{"compound": "tetragonal ordered Hg0.75Zn0.25Te", "space_group": "No. 121", "method": "DFT (r2SCAN)", "atomic volume [Å³ per atom]": 33.6}
{"compound": "WO3", "space_group": "Pm-3m", "method": "hybrid DFT (HSE06)", "atomic volume [Å³ per atom]": 13.5, "experiment": "WO3 (P21/c): volume 13.24 Å³/atom (diffraction)"}
{"compound": "trigonal calcium magnesium oxide (Ca2MgO3)", "space_group": "No. 164", "method": "MACE-MPA-0 (machine-learned potential)", "atomic volume [Å³ per atom]": 12.6}
{"compound": "monoclinic AlInGaBAs4", "space_group": "No. 6", "system": "at 6 GPa", "method": "hybrid DFT (HSE06)", "calculated Eg^dir [eV]": 1.050}
{"compound": "TaRh2", "space_group": "Cmmm", "method": "PET-OMat-S (machine-learned potential)", "wavenumber of the lowest-lying optical phonon at the Brillouin zone centre (negative if imaginary) [cm^-1]": 84.18}
{"compound": "tetragonal intermetallic Fe2Co", "space_group": "No. 139", "system": "at 16 GPa", "method": "r2SCAN+rVV10", "magnetic moment [μB/atom]": 2.41}
{"compound": "triclinic Na2LiInBr2Cl4", "space_group": "No. 1", "system": "-0.8% uniaxial strain along [100]", "method": "DFT (r2SCAN)", "calculated Eg^dir [eV]": 3.969}
{"compound": "WIr", "space_group": "Cmmm", "method": "rev-vdW-DF2", "electronic density of states near the Fermi level (within about 0.2 eV) [states/eV per atom]": 0.716, "⟨vF⟩ [10⁵ m/s]": 4.140}